DFT results

[DFT-HSE06] In₂Ga₃N₅ (R3m, No. 160): theoretical smallest direct gap = 1.250 eV [experiment: In2Ga3N5 (alloy, P63mc): band gap = 2.05 eV (film, optical transmission)]
[DFT-PBEsol] YSc₂AlN₄ (R3̄m, No. 166): elastic stiffness c44 = 135.7 GPa, Poisson's ratio (Hill) = 0.233, speed of sound (longitudinal, polycrystalline) = 8.901 km s⁻¹, polycrystalline transverse sound velocity = 5.255 km s⁻¹, θD from the mean sound velocity = 774.0 K
[DFT-PBEsol] In5AlP5As (P3m1), +2.4% uniaxial strain along [1-100]: electron band mass = 0.05 m0
[DFT-PBE] Ti₂Au₃In₃ (Amm2, No. 38): volume per atom = 19.3 Å3/atom
[DFT-PBEsol] GaAl₂B₃N₆ (P3m1, No. 156): elastic stiffness c13 = 110.4 GPa, elastic stiffness c33 = 664.2 GPa, elastic stiffness c44 = 114.0 GPa, Poisson's ratio (Hill) = 0.266, HV (empirical estimate) = 21.09 GPa, speed of sound (longitudinal, polycrystalline) = 10.46 km s⁻¹
[PET-MAD-S 1.6 (machine-learned potential)] WMo2N3 (P63/mmc): min. optical phonon freq. at Γ (imag. as negative) = 69.33 cm⁻¹
[DFT-PBEsol] CO2 (Ima2): volume per atom = 9.2 Å3/atom [experiment: CO2 (Pa-3): volume = 14.82 Å³/atom (150 K, diffraction)]
[PET-OMAD-S (machine-learned potential)] Ba2YNbO6 (Fm-3m), +2% biaxial strain in the (111) plane: volume per atom = 15.3 Å3/atom [experiment: unstrained Ba2YNbO6 (Fm-3m): volume = 14.99 Å³/atom (diffraction)]
[DFT-PBE] Ba4HfO6 (R-3c): volume per atom = 18.8 Å3/atom
[DFT-PBE] IrPt3Si4 (Pm), -1.5% biaxial strain in the (001) plane: volume per atom = 14.8 Å3/atom
[DFT-PBEsol] PdPt₃Si₄ (Amm2, No. 38), +1% uniaxial strain along [010]: theoretical electronic band gap = 0.00 eV
[MACE-MPA-0 (machine-learned potential)] ZrSn₂SiO₈ (C2/m, No. 12): bulk elastic modulus = 190 GPa